DFT results

With PET-OMAD-S (machine-learned potential), we obtain for GaAl4Sb5 in I-4m2 a formation energy from the elements of -0.12 eV atom⁻¹.
Calculations on tetragonal thallium indium telluride (at 6 GPa) with r²SCAN yield a frequency of the lowest Γ-point optical mode (negative values denote imaginary frequencies) of 33.36 cm^-1.
Calculations on monoclinic wolframite-type cupric tungstate (+2% biaxial strain in the (010) plane) with HSE06 (remark: not the ground state) yield a maximum site-projected spin moment of 0.788 Bohr magnetons and a strain energy of 5.367 meV/atom. As measured, unstrained CuWO4 (P-1) has an ordered moment of 0.67 μB (for Cu).
Calculations on Cu1 Ni1 Ru1 Ti3 in P4mm with r²SCAN yield a DOS near E$_{F}$ (about ±0.4 eV) of 0.979 states/eV per atom and a highest Γ-point phonon frequency of the simulation cell of 301.6 cm^-1.
Calculations on thortveitite-type scandium digermanate (-3% biaxial strain in the (100) plane) with DD-RSH-CAM yield a calculated band gap E$_{g}$ of 8.00 eV.
With r²SCAN+rVV10, we obtain for Cu1 Lu1 Ni1 Zn1 in R3m a cell volume per atom of 15.7 Å^3/atom.
Calculations on Ce2 N2 Se1 in P$\bar{3}$m1 with HSE06 yield a frequency of the lowest Γ-point optical mode (negative values denote imaginary frequencies) of 118.6 cm^-1.
With MS-PBEl, we obtain for TiNiSi2 in Pmn21 a DOS near E$_{F}$ (about ±0.2 eV) of 0.338 states/eV per atom.